Lattice constant c: theory against experiment

### CoTa3S6 (P6322)
| source | value | notes |
|---|---|---|
| DFT (PBEsol) | 11.49 Å | calculated |
| measured | 11.932 Å | ordered 2s-NbS2 superstructure, X-ray powder diffraction |

### CdGeO3 ilmenite (R-3)
| source | value | notes |
|---|---|---|
| DFT (PBEsol) | 15 Å | calculated |
| r2SCAN meta-GGA | 15.06 Å | calculated |
| HSE06 hybrid DFT | 15.07 Å | calculated |
| measured | 14.932 Å | structure refinement |

### defect chalcopyrite CdIn2Se4 (I-4)
| source | value | notes |
|---|---|---|
| DFT (PBE) | 11.79 Å | calculated |
| DFT (PBEsol) | 11.55 Å | calculated |
| r2SCAN meta-GGA | 11.66 Å | calculated |
| measured | 11.62 Å | β |

### UPdSn (P63/mmc)
| source | value | notes |
|---|---|---|
| DFT (PBEsol) | 5.67 Å | calculated |
| measured | 7.31 Å | CaIn2 type, X-ray diffraction |

### ThNF (R-3m)
| source | value | notes |
|---|---|---|
| r2SCAN meta-GGA | 20.32 Å | calculated |
| HSE06 hybrid DFT | 20.31 Å | calculated |
| measured | 20.229 Å | - |

### C5H5NO (P41212)
| source | value | notes |
|---|---|---|
| HSE06+D3 | 13.8 Å | calculated |
| measured | 13.55 Å | 295 K, diffraction |

### HfGeSe (P4/nmm)
| source | value | notes |
|---|---|---|
| r2SCAN meta-GGA | 8.195 Å | calculated |
| DFT (PBEsol) | 8.125 Å | calculated |
| measured | 8.2 Å | - |

### MnPSe3 (R-3)
| source | value | notes |
|---|---|---|
| r2SCAN meta-GGA | 20.96 Å | calculated |
| r2SCAN+D4 | 20.2 Å | calculated |
| optB88-vdW | 19.96 Å | calculated |
| DFT (PBE) | 22.89 Å | calculated |
| PBE0 | 22.62 Å | calculated |
| measured | 20.023 Å | 295 K, powder X-ray diffraction |
| measured | 20.051 Å | synchrotron powder X-ray diffraction |